Simulation summary

At the PBE level, Sc2TaNbO8 (Pmma) (2 + 2 superlattice) shows a formation enthalpy of -3.11 eV per atom.

At the Stillinger-Weber (force field) level, Hg2CdZnS2Te2 (P3m1) ((1+1) SL) shows an incompressibility of 55 GPa.

In experiments on GaP (F-43m), the Knoop hardness is 8.34 GPa, the longitudinal speed of sound is 6.32 km/s (298 K), the transverse speed of sound is 3.75 km/s and the Debye temperature is 446 K (sphalerite). At the LAK level, GaP shows an empirical-model Hv of 8.450 GPa, a polycrystalline longitudinal sound velocity of 6.231 km s⁻¹, a transverse sound velocity vt of the polycrystalline aggregate of 3.750 km s⁻¹ and a Debye characteristic temperature from elastic data of 447.5 K.

At the rVV10 level, a 2D form of WSeTe (180°-twisted bilayer with Se in the hollow position) (remark: doubtful) shows an E_vac − E_VBM of 4.21 eV.

According to LDA, Na2Sb2S3Te (Cm) has an electron effective mass of 0.20 m₀.

At the HSEsol level, a sheet of SnS2 shows a calculated electronic band gap of 2.34 eV.

According to PBEsol, Eu4SeSTe2 (P4/mmm) ((1+1) SL) has a calculated electronic band gap of 0.00 eV.

According to HSE06, a sheet of C (two layers, parallel, C over a hollow) (remark: doubtful) has a vacuum work function of 4.35 eV.

At the HSE06@PBE level, a 2D form of WSTe (bilayer, one layer rotated by 180°, S directly above Te) (remark: doubtful: the smearing may have much effect on the result) shows a calculated electronic band gap of 0.64 eV.

At the PBE level, CoNiCu2Al4 (P4/mmm) (1 + 1 superlattice) shows a V/N of 12.6 Å³ per atom.

At the PET-OMat-S (machine-learned potential) level, FeZnLi4O4 (P-3m1) ((2+2) SL) shows a V/N of 9.0 Å³ per atom.

According to PBEsol+D3(BJ), a sheet of InSbTe3 (remark: doubtful) has an electron affinity of 4.60 eV.